Computed values

compound, symmetry, system, theory, result, experiment
CuGeAsSe, No. 160, -, r²SCAN, bulk modulus B 70 GPa, -
Sr2CuBi, No. 225, -, HSE06 with spin-orbit coupling, "Eg (HSE06+SOC) 0.22 eV; E_inv (HSE06, negative for inverted bands) 0.29 eV", -
Nb2SiC, P63/mmc, -, r²SCAN, calculated E_gap 0.00 eV, -
BaLaScZrO6, No. 11, -, DFT-LDA, ΔHf -3.74 eV/atom, -
1T-niobium(IV) sulfide, -, -, r2SCAN+rVV10, volume 19.4 Å3/atom, -
CaTc(BO3)2, R-3, -, the spin-polarised Bethe-Salpeter equation (on G0W0's levels from HSE06), lowest d–d excitation energy from the Bethe–Salpeter equation 3.45 eV, -
Hg2Cd2GeS6, No. 9, -, HSE, calculated E_gap 1.79 eV, -
LiCaO, No. 129, -, "r2SCAN, for the best-conducting or the mean polarisation", threshold energy for interband transitions to give ε″ = 1 (most conductive or averaged polarisation) 2.58 eV; ħω_p of the lowest plasmon (most conductive polarisation or polarisation average) 2.07 eV, -
Ba3InP3, Pnma, -, r²SCAN, bulk modulus B 35 GPa, -
K7Mg7H8F13, No. 115, -, r²SCAN, magnetic moment 0.00 Bohr magnetons per atom, -
K3TeSeSBr, No. 6, (010) surface, r²SCAN, surface energy per unit area 0.20 J m-2, -
pyrochlore Y2Ti2O7, Fd-3m, -, r²SCAN, ΔHf -3.65 eV/atom, "formation enthalpy = -3870 kJ/mol (powder, 298.15 K, oxide melt solution calorimetry)"